MgCu2-type SrAl2 (Fd-3m, cubic) / GGA-PBEsol / density: 3.410 g/cm³ / mean distance to the nearest neighbour: 3.066 Å / lattice constant a: 8.201 Å / mean distance from the Sr site to its 16 nearest neighbours: 3.438 Å [lab value: a = 8.325 Å; SrAl2 (orthorhombic, Imma): density = 3.12 g/cm³]
Sb2SeTe2, isolated sheet, +4.8% equibiaxial in-plane strain / GGA-PBE (remark: without LO-TO splitting) / highest zone-center phonon frequency: 161 cm⁻¹